Cd2HfSnO6 [R3], -3% biaxial strain in the (0001) plane by MACE-MPA-0 (machine-learned potential) => strain energy per atom 22.70 meV per atom, mean in-plane stress σ_∥ (positive = tensile) -9.391 GPa
BeCd2ZnS4 [R3m] by r2SCAN meta-GGA => cell volume per atom 21.0 Å^3/atom
AgInSeTe2Zn [No. 1] by HISS => calculated band gap 1.37 eV
BiKSSe [No. 160] by PET-MAD-S 1.6 (machine-learned potential) => cell volume per atom 29.0 Å^3/atom
barium calcium tungstate (Ba2CaWO6) [No. 12], under uniaxial strain of +2% in the [001] direction, other dimensions fixed by DD-r2SCANH => calculated band gap 5.25 eV; vs expt.: unstrained Ba2CaWO6 (I4/m): band gap 3.6 eV (powder, diffuse reflectance)
scheelite-type yttrium orthovanadate, -3% (100) biaxial strain by HSE06+BSE => lowest direct exciton binding energy 0.853 eV, E_X (lowest bright state) 3.680 eV, refractive index at λ = 589 nm from the Bethe–Salpeter equation 2.305; vs expt.: unstrained YVO4 (I41/amd): refractive index 1.97 (at 800 nm)
NiSn3Sr [No. 107] by GGA-PBEsol => phonon contribution to the basal-plane electrical resistivity at 300 K 18.18 uOhm cm, 300 K lattice-scattering resistivity along c 25.04 uOhm cm, e-ph coupling constant 0.322, electron MFP at 300 K 10.09 nm
Ag2Zn2AlGaTe6 [P1] by r2SCAN+D4 => cell volume per atom 29.6 Å^3/atom
CdGaZn2 [No. 123] by WC (remark: doubtful) => mean Fermi velocity ⟨v_F⟩ 12.70 10⁵ m/s
Ir2NiW [No. 123] by GGA-PBEsol => lowest zone-center optical phonon frequency (negative if imaginary) -56.09 1/cm
Pb2SnSrTe4 [No. 10] by GGA-PBEsol (remark: doubtful) => m_h* (harmonic average over directions) 0.087 m0
Ag4Ga2ScZr [No. 187], constrained to the ScZrPd4Ga2 lattice by HSE06 hybrid DFT => near-Fermi-level density of states (DOS, window half-width ≈ 0.2 eV) 0.313 states/eV per atom
Cu2GeHgS2Te2 [No. 5], -2% (010) biaxial strain by r2SCAN meta-GGA => strain energy per atom 4.414 meV per atom, mean in-plane stress σ_∥ (positive = tensile) -1.483 GPa
LiORb5STe [No. 99] by HSE06 hybrid DFT => calculated lowest direct band-gap energy E_dir 2.447 eV
Mg2TiGeO6 [C2/m] by GGA-PBEsol (remark: doubtful) => electron effective mass 1.19 m0
MoNbPd [No. 129], +2% (001) biaxial strain by DFT-LDA => near-Fermi-level density of states (DOS, window half-width ≈ 0.2 eV) 0.742 states/eV per atom
S2Te4Ti3 [No. 156] by rVV10 => bulk modulus K 34 GPa
In3S2Te2 [No. 12] by HSE06 hybrid DFT => formation enthalpy -0.43 eV/atom
Cu2GePY [No. 107] by HSE06 hybrid DFT (remark: doubtful: it includes the strain energy of another functional's geometry) => formation enthalpy -0.63 eV/atom
SnVZr [No. 129] by GGA-PBEsol => lowest zone-center optical phonon frequency (negative if imaginary) 79.37 1/cm
Hg2Mg2Te7Zn3 [No. 160] by r2SCAN+rVV10 => m_h* (harmonic average over directions) 0.219 m0
O3-NaO2Ti by r2SCAN meta-GGA => calculated band gap 0.00 eV
AgGaHg2Te4 [No. 121] by r2SCAN meta-GGA => cell volume per atom 33.1 Å^3/atom
lithium metatitanate (Li2TiO3) [No. 44] by TM => cell volume per atom 8.6 Å^3/atom; vs expt.: Li2TiO3 (C2/c): volume 8.86 Å³/atom (diffraction)